{"formula": "rhombohedral TaLi7O6", "sg": "R3", "xc": "PET-MAD-S 1.6+D3(BJ) (machine-learned potential)", "volume per atom [Å3/atom]": 9.0}
{"formula": "monoclinic Ga3Al5As6Sb2", "sg": "Cm", "xc": "PET-OMAD-S (machine-learned potential)", "volume per atom [Å3/atom]": 24.3}
{"formula": "orthorhombic Cu3Pt3Hf2", "sg": "Pmmm", "case": "external pressure of 1.5 GPa", "xc": "PET-OMAD-S (machine-learned potential)", "volume per atom [Å3/atom]": 14.8}
{"formula": "trigonal NiIr2", "sg": "P-3m1", "case": "under biaxial strain of -1.5% in the (11-20) plane", "xc": "GGA-PBEsol", "volume per atom [Å3/atom]": 12.8}
{"formula": "tetragonal ZnO2", "sg": "I41/amd", "xc": "PET-OMAD-S (machine-learned potential)", "volume per atom [Å3/atom]": 11.9}
{"formula": "rhombohedral CoTa", "sg": "R-3m", "xc": "HISS", "remark": "doubtful: it relaxed to a cell whose proportions differ from the given one's by over 8%", "volume per atom [Å3/atom]": 15.6}
{"formula": "tetragonal ZnSr2Ba2", "sg": "I4/mmm", "case": "under uniaxial strain of +0.75% in the [100] direction", "xc": "GGA-PBEsol", "volume per atom [Å3/atom]": 44.9}
{"formula": "rhombohedral Co2Fe2Si", "sg": "R-3m", "xc": "r²SCAN", "volume per atom [Å3/atom]": 11.0}
{"formula": "monoclinic PbSr2B3P3O15", "sg": "C2", "case": "under uniaxial strain of +2% in the [100] direction", "xc": "GGA-PBEsol", "volume per atom [Å3/atom]": 11.8}
{"formula": "SrRuO3", "sg": "Pnma", "xc": "GGA-PBEsol", "volume per atom [Å3/atom]": 11.9, "observed": "volume = 12.08 Å³/atom (diffraction)"}
{"formula": "trigonal Zr2HfSiC4", "sg": "P3m1", "case": "external pressure of 10 GPa", "xc": "GGA-PBEsol", "volume per atom [Å3/atom]": 13.7}
{"formula": "tetragonal HfGeN2O", "sg": "I4mm", "xc": "MS-B86bl", "volume per atom [Å3/atom]": 15.4}
{"formula": "tetragonal SnGa3Co4", "sg": "P4/mmm", "case": "under uniaxial strain of -1.5% in the [100] direction", "xc": "PET-OMAD-S (machine-learned potential)", "volume per atom [Å3/atom]": 12.2}
{"formula": "tetragonal NiCuMn2Se4", "sg": "P-42m", "xc": "GGA-PBEsol", "volume per atom [Å3/atom]": 20.3}
{"formula": "TiZr3Pt4", "sg": "Pmmm", "xc": "r²SCAN", "volume per atom [Å3/atom]": 18.1}
{"formula": "BaPbNCl", "sg": "Pmm2", "xc": "r²SCAN", "volume per atom [Å3/atom]": 27.3}
{"formula": "ZrN", "sg": "P-62m", "xc": "MS0", "volume per atom [Å3/atom]": 13.2, "observed": "ZrN (Fm-3m): volume = 11.99 Å³/atom (diffraction)"}
{"formula": "tetragonal MoW3O12", "sg": "I4mm", "case": "under biaxial strain of +2% in the (110) plane", "xc": "r²SCAN", "volume per atom [Å3/atom]": 14.4}
{"formula": "tetragonal Sn2CuO3", "sg": "P4mm", "xc": "r2SCAN+D3(BJ)", "volume per atom [Å3/atom]": 15.9}
{"formula": "tetragonal Mo2PbCaO8", "sg": "I-4", "xc": "r²SCAN", "volume per atom [Å3/atom]": 14.0}
{"formula": "trigonal MoRb2F6", "sg": "P-3m1", "xc": "LDA", "volume per atom [Å3/atom]": 14.9}
{"formula": "tetragonal ZrMgO3", "sg": "P4mm", "xc": "MACE-MPA-0 (machine-learned potential)", "volume per atom [Å3/atom]": 14.9}
{"formula": "RbHgTlCl6", "sg": "P312", "xc": "BLYP", "volume per atom [Å3/atom]": 36.7}
{"formula": "monoclinic SnSbSe2", "sg": "P21/m", "case": "under biaxial strain of -1% in the (001) plane", "xc": "r²SCAN", "volume per atom [Å3/atom]": 28.8}